Simulation summary

According to HSE06 hybrid DFT, rhombohedral As1 Cl6 Ga1 in #148 has a bulk modulus of 31 GPa.

At the DFT (PBEsol) level, triclinic Co1 Ni3 Ti4 in #2 (P-1 ordered phase, 50% dissimilar pairs) shows a bulk modulus of 162 GPa.

At the PET-MAD-S 1.6 (machine-learned potential) level, monoclinic F6 In1 Pd1 in #13 shows a bulk modulus of 30 GPa.

According to PET-OMat-S (machine-learned potential), Ta5Hf4Ni in P4/mmm has a bulk modulus of 138 GPa.

At the EAM (force field) level, tetragonal Au2 Co1 Ni2 in #107 shows a bulk modulus of 147 GPa.

At the HSE06 hybrid DFT level, cubic Cu3N shows a bulk modulus of 117 GPa. In the lab, it shows a bulk modulus of 114 GPa (powder, synchrotron X-ray diffraction in a diamond anvil cell).

At the SevenNet-l3i5 (machine-learned potential) level, rhombohedral Al4 As1 Sb3 in #160 shows a bulk modulus of 52 GPa.

According to PET-OMAD-S+D3(BJ) (machine-learned potential), monoclinic C7H5As in #7 has a bulk modulus of 9 GPa.

At the PET-OMat-S (machine-learned potential) level, monoclinic Bi1 Ge1 In1 in #8 shows a bulk modulus of 35 GPa.

At the HSE06 hybrid DFT level, orthorhombic Ge1 Pd1 Zr1 in #62 shows a bulk modulus of 162 GPa.

At the N12 level, rhombohedral In1 P1 Se1 Zn1 in #160 shows a bulk modulus of 65 GPa.

According to DFT (PBEsol), tetragonal Pd1 Sc2 Ti1 in #123 has a bulk modulus of 97 GPa.

At the DFT (PBEsol) level, Sc2Ag2Cu2MgIn in P-4m2 (on the lattice of Sc2Ag2Cu2InGa) shows a bulk modulus of 114 GPa.

At the r2SCAN meta-GGA level, hexagonal In1 Pd2 Te1 in #187 shows a bulk modulus of 107 GPa.

At the r2SCAN meta-GGA level, monoclinic Ag5 In4 Ni1 in #12 shows a bulk modulus of 76 GPa.

At the vdW-DF level, trigonal Br6 Li2 Sn1 in #162 shows a bulk modulus of 12 GPa.

At the PET-MAD-S 1.6+D3(BJ) (machine-learned potential) level, orthorhombic Cl4 Li2 Mg1 in #65 shows a bulk modulus of 29 GPa.

At the MACE-MPA-0 (machine-learned potential) level, NiRu6Al in P4/mmm (on the lattice of NiCu6Al) shows a bulk modulus of 553 GPa.

According to PET-OMat-S (machine-learned potential), Nb3Ru4Ag in I4/mmm has a bulk modulus of 211 GPa.

At the r2SCAN meta-GGA level, ScAg2Zn in Fm-3m shows a bulk modulus of 98 GPa.

At the PET-OMat-S (machine-learned potential) level, tetragonal Cu4 Ga4 Hf1 Pd4 Ti2 Zr1 in #121 shows a bulk modulus of 141 GPa.

According to MACE-MPA-0 (machine-learned potential), FeRhNi6 in Fmmm has a bulk modulus of 206 GPa.

According to DFT (PBEsol), cubic Au3 Sb1 in #221 has a bulk modulus of 133 GPa.

At the PET-OMat-S (machine-learned potential) level, LaMnOTe2 in C2/m shows a bulk modulus of 59 GPa.